Calculated properties

DFT-r2SCAN predicts that FePt2 (space group Immm) (remark: without LO-TO splitting) has a highest zone-center phonon of 216 cm-1.

DFT-r2SCAN predicts that CsRb3H4Po4 (space group Imm2) has a volume of 35 Å³/atom.

BEEF-vdW gives WCu2 (space group P6/mmm) (at the lattice parameters of TiCu2) (remark: without LO-TO splitting) a highest zone-center phonon of 245 cm-1.

LAK gives SnSi3 (space group Cmcm) ((001) plane strained biaxially by -2%) a density of states within about 0.2 eV of the Fermi level of 0.056 states/eV per atom.

DFT-r2SCAN predicts that HgInSe (space group P-6m2) (remark: doubtful) has a calculated smallest direct gap of 0.949 eV.

BLYP+D3(BJ) predicts that CsSr2O6I (space group R3) has a volume of 18 Å³/atom.

HISS predicts that MgGa2GeN4 (space group Pmm2) has a calculated band gap of 3.3 eV.

DFT-HSE06 gives Ti2NbC2Si (space group P63mc) a calculated band gap of 0.0 eV.

DFT-PBEsol gives PtCu2 (space group C2/m) a density of states within about 0.2 eV of the Fermi level of 0.493 states/eV per atom.

DFT (LDA) gives MoAgGa2 (space group P4/mmm) a formation energy of 0.0 eV/atom.

DFT-r2SCAN predicts that MoSi2-type Au2Al has a volume of 16 Å³/atom.

DFT-PBEsol predicts that TiPt2 (space group Immm) has a formation energy of -0.9 eV/atom.

DFT-HSE06 gives CaMg2NBi (space group P4/mmm) (remark: doubtful: it includes the strain energy of another functional's geometry) an energy of mixing from Ca3NBi and Mg3NBi in the Pm-3m structure of 23.93 meV/atom.

PET-MAD-S 1.6 (machine-learned potential) gives K2CaZnF6 (space group Fm-3m) a volume of 15 Å³/atom.

DFT-HSE06 predicts that ZnSiN2 (space group R-3m) has a lowest optical phonon at the zone centre (negative if imaginary) of 114.5 cm⁻¹.

mBJ gives CsKS (space group P42/mmc) a calculated smallest direct gap of 4.385 eV.

DFT-PBEsol predicts that CoPdAg2In (space group P3m1) (remark: without LO-TO splitting) has a highest zone-center phonon of 216 cm-1.

When MgZn2O3 (alloy, P63mc) is measured, the band gap is 3.99 eV (film, optical transmission). DFT (LDA) predicts that MgZn2O3 (space group I-4m2) (pressure: 15 GPa) has a calculated smallest direct gap of 1.643 eV.

DFT-r2SCAN gives Na2Ga2OSe3 (space group C2) (uniaxial strain ε = -1% along [010]) a volume of 22 Å³/atom.

DFT (LDA) gives Ti2IrNiCu2Al2 (space group P-4m2) a density of states within about 0.2 eV of the Fermi level of 0.648 states/eV per atom.

PET-MAD-S 1.6 (machine-learned potential) gives ScCuSi (space group P63/mmc) (-1.6% biaxial strain in the (0001) plane) a lowest optical phonon at the zone centre (negative if imaginary) of -106.8 cm⁻¹.

PET-MAD-S 1.6+D3(BJ) (machine-learned potential) predicts that H5NBr2 (space group Imm2) has a bulk modulus of 13 GPa.

SCAN gives CaRuZn2 (space group P4/mmm) a density of states within about 0.2 eV of the Fermi level of 0.483 states/eV per atom and a mean Fermi velocity of 3.107 10⁵ m/s.

evGW@r²SCAN predicts that PtTeI2 (space group P21/m) has a calculated band gap of 1.5 eV.

mBJ gives Rb2CdF2I2 (space group I4/mmm) a calculated smallest direct gap of 4.266 eV.

optB86b-vdW predicts that Hf4NbWAl6 (space group C2/m) (remark: doubtful: it includes the strain energy of another functional's geometry) has a formation energy of -0.3 eV/atom.

DFT-HSE06 predicts that Ga4AlAs2N3 (space group P1) has a calculated band gap of 1.8 eV.

DFT-PBEsol gives Ta4Co3 (space group P6/mmm) a resistivity at 300 K of 32 μΩ cm.

DFT (LDA) gives Sr2HfZrO6 (space group Pm) (remark: doubtful) a hole mass (harmonic mean over directions) of 3.154 m_e.

SOGGA11 predicts that KBiHf2O6 (space group P4mm) (remark: without LO-TO splitting) has a highest zone-center phonon of 749 cm-1.

r²SCAN0 gives In6GaSb2As5 (space group R3m) a calculated smallest direct gap of 0.591 eV.

DFT-PBEsol predicts that RhGe2 (space group I4/mcm) (remark: without LO-TO splitting) has a highest zone-center phonon of 282 cm-1.